crystal & space group & system & method & remark & result & experiment \\
\hline
ordered Mg$_{0.25}$Zn$_{0.75}$Se & P$\bar{4}$3m, cubic & silicon-for-selenium substitution (Si$_\text{Se}$) & r²SCAN, against HSE06's band edges & - & E$_C$ − E$_D$ 1.87 eV; acceptor level position above E$_v$ 1.35 eV; ionization energy of the deepest defect level, measured from the nearer band edge 1.28 eV & - \\
ThCo$_2$Al$_5$ & Immm, orthorhombic & - & r²SCAN & - & mass per unit volume 6.17 g cm⁻³; energy relative to competing phases 2 meV/atom; cohesive energy (E$_{coh}$) 4.65 eV/atom; total density of states (TDOS) at E$_F$ 0.44 per eV per atom & - \\
VAgAl(001) & P4/nmm, tetragonal & - & r²SCAN & - & surface formation energy 1.2 J m⁻² & - \\
CaCu5-type ThNi$_5$ & - & - & r²SCAN & - & elongation of the Wulff shape 1.16; flatness of the crystal's equilibrium form 1; surface area fraction of the dominant form on the equilibrium crystal shape 29 %; Wulff-shape surface energy Σγ_hkl A$_{hkl}$/ΣA_hkl 2.136 J m⁻²; formation energy at a particle size of 5 nm -0.136 eV/atom; particle sphericity from the Wulff construction 0.97 & - \\
novgorodovaite (Ca$_2$(C$_2$O$_4$)Cl$_2$·2H$_2$O) & - & - & r²SCAN+U, scaled to measurement & - & photoluminescence (PL) emission energy of divalent manganese from r2SCAN with a Hubbard U correction 2.20 eV & - \\
La$_5$Ir$_{19}$P$_{12}$ & P$\bar{6}$2m, hexagonal & - & r²SCAN & - & elongation of the Wulff shape 1; flatness of the crystal's equilibrium form 1.13; surface area fraction of the dominant form on the equilibrium crystal shape 48 %; Wulff-shape surface energy Σγ_hkl A$_{hkl}$/ΣA_hkl 1.24 J m⁻²; formation energy at a particle size of 5 nm -0.695 eV/atom; particle sphericity from the Wulff construction 0.95 & - \\
HfNi$_3$Ge$_2$(001) & C2/m, monoclinic & - & r²SCAN & - & surface formation energy 1.9 J m⁻² & - \\
Zr$_4$RhGa & I422, tetragonal & - & r²SCAN & - & ΔE$_f$ -0.5 eV/atom & - \\
Ag$_2$BeSiS$_4$ & Pc, monoclinic & neutral sulfur vacancy (V$_\text{S}$), μ_S at the S-rich limit & r²SCAN & - & defect formation energy 2.3 eV & - \\
Al$_2$SiTe & I$\bar{4}$2d, tetragonal & - & HSE06 & - & atomic volume 26 Å^3/atom & - \\
beta-Cu2HgI4 & I-42m & - & r²SCAN & - & mass per unit volume 5.93 g cm⁻³; energy relative to competing phases 3 meV/atom; cohesive energy (E$_{coh}$) 2.17 eV/atom & density = 6.116 g/cm³ (tetragonal (red)) \\
zinc-blende GaP & - & - & r²SCAN & - & optical dielectric constant calculated with r2SCAN 9.37 & electronic permittivity = 8.8 (cubic) \\
ZrFe4Al8 & I4/mmm & - & r²SCAN & - & average formation energy E$_f$ for a vacancy set 1.94 eV & - \\
Sc$_6$Pt$_5$Ag & Immm, orthorhombic & temperature: 1200 & PET-MAD, by classical dynamics & - & mean α$_L$ (300–1200 K) from uMLIP molecular dynamics 15.4 ppm/K & - \\
Pt2Au & P-3m1 & (10-10) surface & r²SCAN & - & surface formation energy 1.5 J m⁻² & - \\
Ca2Ti3O8 & C2/m & - & a hybrid's calculation of manganese's light (HSE06 ΔSCF on r²SCAN+U's structure, scaled to measurement) & - & E$_{em}$(Mn²⁺) 1.799 eV & - \\
tetradymite-type Bi$_2$Te$_2$Se & R$\bar{3}$m, rhombohedral & - & rev-vdW-DF2 & - & atomic volume 33 Å^3/atom & - \\
In$_2$Bi & P6$_3$/mmc, hexagonal & - & r²SCAN+rVV10 & - & mass per unit volume 8.58 g cm⁻³; energy relative to competing phases 48 meV/atom; cohesive energy (E$_{coh}$) 2.59 eV/atom; total density of states (TDOS) at E$_F$ 0.42 per eV per atom & - \\
SrZnO$_2$ & Pnma, orthorhombic & - & HSE06 with spin-orbit coupling where it matters, at 300 K & - & m*$_{DOS}$,e (HSE06) 0.35 m_e & - \\
Ni2MnTe3 & P63/mmc & - & r²SCAN & - & maximum on-site magnetic moment 4.22 μB; magnetic polarization J 0.00 T; magnitude of the spin polarization at the Fermi level 0.00 %; magnetic energy difference ΔE = E$_{other}$ − E$_{FM}$ (lowest-energy other order) -44 meV per magnetic atom & - \\
Li$_2$ZnGeTe$_4$ & I$\bar{4}$, tetragonal & - & HSE06+D3 & - & theoretical min. direct gap 2.17 eV; theoretical E$_g$^SOC 1.42 eV; mass per unit volume 4.94 g cm⁻³; energy relative to competing phases 24 meV/atom & - \\
Li$_6$Er(BO$_3$)$_3$ & P2$_1$/c, monoclinic & - & HSE06 & 4f levels left out & theoretical band gap 6.6 eV & - \\
Ni$_2$Ga$_2$Ge & P$\bar{3}$m1, trigonal & - & r²SCAN & - & shear modulus G 66 GPa; elastic modulus 170 GPa & - \\
Hf$_3$SnO$_8$ & P2, monoclinic & - & HSE06 & - & high-frequency relative permittivity 4.07; frequency of the lowest-lying optic mode at the zone centre 111 cm-1; highest phonon frequency at Γ with the non-analytical term correction 779 cm-1 & - \\
Ba$_{2}$MgO$_{6}$U & #225 & - & r²SCAN+rVV10 & - & atomic volume 15 Å^3/atom & - \\
NiPdTe(001) & P4/nmm, tetragonal & - & r²SCAN & on (001), next to Pd & r2SCAN H$_2$O(g) dissociative chemisorption barrier 1.72 eV; energy barrier for H$_2$O dissociation from the molecularly adsorbed state (r²SCAN) 1.98 eV; E$_{TS}$(H$_2$O dissociation, r²SCAN) 1.722 eV & - \\
Mg$_4$Al$_3$ & P6/mmm, hexagonal & - & r²SCAN & - & shear modulus G 24 GPa; elastic modulus 63 GPa & - \\
SnNb$_{16}$V$_{15}$O$_{80}$ & Cm, monoclinic & - & r²SCAN & the magnetic order is undecided & magnetic moment 0.0 μ_B/atom & - \\
Hf$_5$Sn$_2$C$_3$(01$\bar{1}$2) & R$\bar{3}$m, rhombohedral & - & r²SCAN & - & surface formation energy 1.8 J m⁻² & - \\
ZrMoN2 & Pnma & (101) surface & r²SCAN & - & surface formation energy 2.0 J m⁻² & - \\
Fe$_3$Pd$_8$ & I4/mmm, tetragonal & - & r²SCAN & - & mass per unit volume 10.76 g cm⁻³; energy relative to competing phases 16 meV/atom; cohesive energy (E$_{coh}$) 4.39 eV/atom; total density of states (TDOS) at E$_F$ 0.60 per eV per atom & - \\
YIrSi & Pnma, orthorhombic & - & LDA & - & magnetic moment 0.0 μ_B/atom & - \\